optB88-vdW gives the barium strontium titanium selenide BaSrTiSe4 (No. 11) an average volume per atom of 30.7 A^3/atom.
LDA predicts that ordered Mg0.75Cd0.25S (No. 215) (-0.75% uniaxial strain along [001]) has an average volume per atom of 22.8 A^3/atom.
HSE06+D3(BJ) gives ordered Mg0.5Zn0.5PbBr4 (No. 12) (-4.5% uniaxial strain along [010]) an average volume per atom of 28.7 A^3/atom.
r2SCAN+D3(BJ) gives TaNb2S6H3 (Cm) an average volume per atom of 15.0 A^3/atom.
SevenNet-l3i5 (machine-learned potential) gives Al3Mg3Sb3SO2 (No. 8) an average volume per atom of 22.2 A^3/atom.
r2SCAN+rVV10 predicts that ordered HgSn0.5Si0.5As2 (No. 82) (+2% biaxial strain in the (001) plane) has an average volume per atom of 26.2 A^3/atom.
r2SCAN+D4 predicts that Sb2S2Te (No. 166) (-1.5% biaxial strain in the (0001) plane) has an average volume per atom of 26.6 A^3/atom.
As measured, Ni3V (I4/mmm) has a volume of 11.31 Å³/atom (diffraction). CHGNet 0.3.0 (machine-learned potential) predicts that D022 Ni3V (No. 139) has an average volume per atom of 11.1 A^3/atom.
vdW-DF-cx gives MoTiS3Se (No. 156) (+2.25% uniaxial strain along [11-20]) an average volume per atom of 18.9 A^3/atom.
PBEsol predicts that GaGeSi6 (R3) has an average volume per atom of 18.5 A^3/atom.
PBEsol gives ordered In0.5Al0.5Sn (No. 123) an average volume per atom of 24.1 A^3/atom.
r2SCAN predicts that AlB3Sb2As2 (No. 8) has an average volume per atom of 18.2 A^3/atom.